Calculated properties

LDA gives D022 TiAl3 in I4/mmm (remark: without LO-TO splitting) a highest zone-center phonon frequency of 357 cm⁻¹.
PET-OMat-S (machine-learned potential) gives a sheet of Bi2Sb2SeS3Te2 (remark: without LO-TO splitting) a highest zone-center phonon frequency of 230 cm⁻¹.
PET-OMat-S (machine-learned potential) gives Ba3Sr3Mn2N6 in P-6 (remark: without LO-TO splitting) a highest zone-center phonon frequency of 745 cm⁻¹.
PBE+D3(BJ) predicts that ReSTe in P6_3mc (remark: without LO-TO splitting) has a highest zone-center phonon frequency of 379 cm⁻¹.
PBE+D3(BJ) gives ReSSe in P-3m1 (remark: without LO-TO splitting) a highest zone-center phonon frequency of 378 cm⁻¹.
PET-OMat-S (machine-learned potential) predicts that YSc2N3 in C2/m (remark: without LO-TO splitting) has a highest zone-center phonon frequency of 619 cm⁻¹.
SevenNet-0 (machine-learned potential) predicts that ordered Ta0.5Nb0.5C in P4/mmm (remark: without LO-TO splitting) has a highest zone-center phonon frequency of 526 cm⁻¹.
PBE+D4 predicts that CsK3 in Fm-3m (remark: without LO-TO splitting) has a highest zone-center phonon frequency of 65 cm⁻¹.
PET-OMAD-S (machine-learned potential) gives NbMo2 in P-3m1 (+3.6% equibiaxial strain in (0001), other strain components zero) (remark: without LO-TO splitting) a highest zone-center phonon frequency of 197 cm⁻¹.
MACE-MPA-0 (machine-learned potential) predicts that InSn in P6_3/mmc ((11-20) in-plane biaxial strain of +0.5%) (remark: without LO-TO splitting) has a highest zone-center phonon frequency of 116 cm⁻¹.
PET-MAD-S 1.6 (machine-learned potential) predicts that a nanosheet of NbSe2 (biaxial in-plane strain ε = +1.2%) (remark: without LO-TO splitting) has a highest zone-center phonon frequency of 273 cm⁻¹.
SevenNet-l3i5+D3(BJ) (machine-learned potential) predicts that Al2SbPO8 in P222 (remark: without LO-TO splitting) has a highest zone-center phonon frequency of 1041 cm⁻¹.
MACE-MPA-0+D3(BJ) (machine-learned potential) predicts that AlNO4 in P3_121 (remark: without LO-TO splitting) has a highest zone-center phonon frequency of 986 cm⁻¹.
PBEsol gives RbAu3Se2 in P-3m1 (remark: without LO-TO splitting) a highest zone-center phonon frequency of 247 cm⁻¹.
revPBE gives CsCl-type LiMg (remark: without LO-TO splitting) a highest zone-center phonon frequency of 312 cm⁻¹.
Experimentally, C (Fd-3m) has a highest zone-centre phonon of 1332 cm⁻¹ (diamond, single crystal, T2g, Raman). SevenNet-l3i5 (machine-learned potential) gives C in Fd-3m (remark: without LO-TO splitting) a highest zone-center phonon frequency of 1183 cm⁻¹.
Experiment gives Sn (alpha-Sn, diamond structure, Fd-3m) a highest zone-centre phonon of 197 cm⁻¹ (film, Raman spectroscopy). MACE-MPA-0 (machine-learned potential) gives α-Sn in Fd-3m (P = 1.5 GPa) (remark: without LO-TO splitting) a highest zone-center phonon frequency of 163 cm⁻¹.
PET-OMat-S (machine-learned potential) predicts that NbW in Pm-3m (remark: without LO-TO splitting) has a highest zone-center phonon frequency of 229 cm⁻¹.
PBEsol gives Li2CuBi in Fm-3m (P = 16 GPa) (remark: without LO-TO splitting) a highest zone-center phonon frequency of 440 cm⁻¹.
GFN1-xTB (tight binding) predicts that Al2GaP2As in Cm (remark: without LO-TO splitting) has a highest zone-center phonon frequency of 400 cm⁻¹.
In the lab, unstrained ZrTiO4 (zirconium titanate, Zr/Ti disordered, Pbcn) shows a highest zone-centre phonon of 790 cm⁻¹ (powder, Raman spectroscopy). PBE gives ZrTiO4 in Cmmm (-2.4% biaxial strain in the (100) plane, other dimensions held) (remark: without LO-TO splitting) a highest zone-center phonon frequency of 818 cm⁻¹.
SevenNet-l3i5 (machine-learned potential) predicts that a sheet of GeAsSe (+2% uniaxial strain in its plane, at right angles to a shortest lattice vector) (remark: without LO-TO splitting) has a highest zone-center phonon frequency of 272 cm⁻¹.
PBE predicts that ordered Sc0.5In0.5N in R-3m (P = 4 GPa) (remark: without LO-TO splitting) has a highest zone-center phonon frequency of 580 cm⁻¹.
r²SCAN gives alpha2-Ti3Al ((0001) in-plane biaxial strain of -2.25%) (remark: without LO-TO splitting) a highest zone-center phonon frequency of 347 cm⁻¹.
PET-OMat-S (machine-learned potential) gives Sc2AlGaN4 in Pmmm (remark: without LO-TO splitting) a highest zone-center phonon frequency of 690 cm⁻¹.
Experimentally, unstrained InP (zinc blende, F-43m) has a highest zone-centre phonon of 305 cm⁻¹ (single crystal, 300 K, Raman scattering). PBEsol predicts that zinc-blende InP in F-43m (+0.8% uniaxial strain along [001]) (remark: without LO-TO splitting) has a highest zone-center phonon frequency of 296 cm⁻¹.
PBEsol predicts that WC-type HfS (remark: without LO-TO splitting) has a highest zone-center phonon frequency of 324 cm⁻¹.
PET-OMAD-S (machine-learned potential) predicts that WC-type NbN in P-6m2 (P = 10 GPa) (remark: without LO-TO splitting) has a highest zone-center phonon frequency of 578 cm⁻¹.
PBEsol predicts that HfVN2 in P-6m2 (remark: without LO-TO splitting) has a highest zone-center phonon frequency of 671 cm⁻¹.
PBE predicts that L10 NiFe ((001) in-plane biaxial strain of -1%) (remark: without LO-TO splitting) has a highest zone-center phonon frequency of 291 cm⁻¹.
PET-OMAD-S (machine-learned potential) predicts that ordered CdTe0.75Se0.25 in P-43m (+3% equibiaxial strain in (111), other strain components zero) (remark: without LO-TO splitting) has a highest zone-center phonon frequency of 148 cm⁻¹.
As measured, InSb (zincblende, F-43m) has a highest zone-centre phonon of 179.6 cm⁻¹ (300 K, polarized micro-Raman). PBEsol predicts that wurtzite InSb in P6_3mc (remark: without LO-TO splitting) has a highest zone-center phonon frequency of 175 cm⁻¹.